DFT results

We ran DFT-PBEsol on MnCo3 (space group Pm-3m) and found that its net magnetization is 0.4 Bohr magnetons per atom. In the lab, Co0.75Mn0.25 (alloy, Fm-3m) shows a saturation moment per atom of 0.5 μB (magnetisation). We ran DFT-r2SCAN on N2NiTh3 (space group Cmcm, No. 63) and found that its net magnetization is 0.0 Bohr magnetons per atom. When HfO3Zn (space group P2_1, No. 4) is calculated with DFT-r2SCAN, the net magnetization is 0.0 Bohr magnetons per atom. When Al2HfS5 (space group P-3m1, No. 164) is calculated with r2SCAN+rVV10, the net magnetization is 0.0 Bohr magnetons per atom. When CSr6 (space group C2/m, No. 12) is calculated with DFT-r2SCAN (remark: the magnetic order is undecided), the net magnetization is 0.1 Bohr magnetons per atom. We ran DFT-r2SCAN on ZrFe2Cu (space group R3m) and found that its net magnetization is 0.1 Bohr magnetons per atom. We ran DFT-r2SCAN on CoFe2Ni (space group P4/mmm, No. 123) and found that its net magnetization is 2.2 Bohr magnetons per atom. When Ba2O8S2 (space group Pm, No. 6) is calculated with DFT-r2SCAN, the net magnetization is 0.0 Bohr magnetons per atom. When CdMgO3Zn (space group Pna2_1, No. 33) is calculated with DFT-r2SCAN, the net magnetization is 0.0 Bohr magnetons per atom. When Si2W (space group Pnma, No. 62) is calculated with DFT-r2SCAN, the net magnetization is 0.0 Bohr magnetons per atom. We ran r2SCAN+rVV10 on InSc3Se6 (space group P2/c, No. 13) and found that its net magnetization is 0.0 Bohr magnetons per atom. We ran DFT-r2SCAN on EuRbS2 (space group R-3m, No. 166) (remark: the magnetic order is undecided) and found that its net magnetization is 1.5 Bohr magnetons per atom. We ran DFT-r2SCAN on CPd (space group Fm-3m, No. 225) and found that its net magnetization is 0.0 Bohr magnetons per atom. When CoZn (space group P-6m2, No. 187) is calculated with DFT-r2SCAN, the net magnetization is 0.9 Bohr magnetons per atom. When Ti2GeO6 (space group P321) is calculated with r2SCAN+rVV10, the net magnetization is 0.0 Bohr magnetons per atom. We ran r2SCAN+U on O6RuScTi (space group Pmn2_1, No. 31) and found that its net magnetization is 0.0 Bohr magnetons per atom. When FeSc6Te2 (space group P-62m, No. 189) is calculated with DFT-r2SCAN, the net magnetization is 0.2 Bohr magnetons per atom. When Ca2O5Ru (space group I4/mmm, No. 139) is calculated with DFT-r2SCAN, the net magnetization is 0.0 Bohr magnetons per atom. We ran DFT-r2SCAN on Fe17Mg6NO31Zn (space group P1, No. 1) and found that its net magnetization is 0.1 Bohr magnetons per atom. We ran r2SCAN+rVV10 on S6SnZr2 (space group P-3m1, No. 164) and found that its net magnetization is 0.0 Bohr magnetons per atom. We ran r2SCAN+U on Mn2O5W (space group P-1, No. 2) and found that its net magnetization is 0.0 Bohr magnetons per atom. When O3Sr4 (space group I-43m, No. 217) is calculated with DFT-r2SCAN, the net magnetization is 0.0 Bohr magnetons per atom. We ran r2SCAN+U on F2O4Ru2V (space group Pmn2_1, No. 31) (remark: the magnetic order is undecided) and found that its net magnetization is 0.0 Bohr magnetons per atom. We ran DFT-r2SCAN on Fe2GeNb4 (space group Cmmm, No. 65) and found that its net magnetization is 0.0 Bohr magnetons per atom.